Computed values

Crystal & Space group & Case & Theory & Remark & Volume [A^3/atom] & measured \\
\hline
Ga2SSe2 & Cm & - & r²SCAN & - & 24 & - \\
intermetallic Rh2CuAl2 & P3m1 & - & optB88-vdW & - & 15 & - \\
ordered Si0.1Ge0.9 & Cm & - & r2SCAN+rVV10 & - & 22 & - \\
Ti2CoAl2 & I4mm & - & vdW-DF3-opt2 & - & 14 & - \\
Au3AsS4 & Pmn21 & - & r2SCAN-L & - & 25 & - \\
intermetallic CuAu3Ag8 & C2/m & - & SOGGA & - & 16 & - \\
intermetallic Sc2AgCu & Cmcm & - & PET-OMat-S (machine-learned potential) & - & 19 & - \\
ordered InBr0.5Cl0.5 & Pm & - & TPSSh & - & 31 & - \\
Mg2AuAs & Fm-3m & - & GGA-PBEsol & - & 18 & - \\
fluorite-type chromium dioxide & - & - & HSE & - & 8 & CrO2 (P42/mnm): volume = 9.50 Å³/atom (diffraction) \\
Mg4SO3 & Amm2 & - & HSE & - & 15 & - \\
CaSe (calcium selenide) & R3m & - & AM05 & - & 26 & - \\
ordered RhCd0.5Hg1.5 & Cmmm & -1.5% uniaxial deformation along [010] & r²SCAN & - & 18 & - \\
In3AlAs2P2 & Pmm2 & - & PET-OMAD-S (machine-learned potential) & - & 25 & - \\
ZrSi2C3 & Imm2 & - & r²SCAN & - & 12 & - \\
Mg3Cd2HgTe6 & P3m1 & - & r²SCAN & - & 35 & - \\
NbB3 (niobium boride) & R-3m & - & MACE-MPA-0 (machine-learned potential) & - & 10 & - \\
D019 Ni3Sn & - & -2.4% uniaxial deformation along [1-100] & MACE-MPA-0 (machine-learned potential) & - & 13 & unstrained Ni3Sn (P63/mmc): volume = 12.89 Å³/atom (diffraction) \\
Y4Co4InGa & C2/m & - & r²SCAN & - & 19 & - \\
SrMn2Sb2 (strontium manganese antimonide) & P-3m1 & biaxial ε∥ = -2%, (0001) plane & GGA-PBEsol & not the ground state & 24 & - \\
Se3S & P1 & - & rVV10 & - & 28 & - \\
Pb2CuAuO4 (lead copper gold oxide) & P4/mmm & - & MACE-MPA-0 (machine-learned potential) & - & 16 & - \\
KNa2POS3 & Cm & biaxial ε∥ = +1.5%, (001) plane & r²SCAN & - & 22 & - \\
ordered Sn0.375Si0.125Ge0.5 & Cm & - & HSE & - & 27 & - \\
BaCO3 & R3m & -1% biaxial strain in the (0001) plane & r2SCAN+rVV10 & doubtful: it relaxed to a cell whose proportions differ from the given one's by over 8% & 14 & unstrained BaCO3 (Pnma): volume = 15.23 Å³/atom (298 K, diffraction) \\
Ba2MgCdPt4In2 & C222 & - & GGA-PBEsol & - & 23 & - \\
Y2ZrTaAs2 (yttrium zirconium tantalum arsenide) & Immm & - & r²SCAN & - & 21 & - \\
L10 AuCu & P4/mmm & - & PET-OMat-S (machine-learned potential) & - & 15 & volume = 14.39 Å³/atom (diffraction) \\
Pt2Al3 & I4/mmm & - & r²SCAN & - & 15 & - \\
intermetallic InYAl & P6_3/mmc & - & GGA-PBEsol & - & 22 & - \\
intermetallic Ni2MnCu & C2/c & - & GGA-PBEsol & not the ground state & 11 & - \\
HgAlInSe4 & I-4 & - & PET-OMAD-S (machine-learned potential) & - & 27 & - \\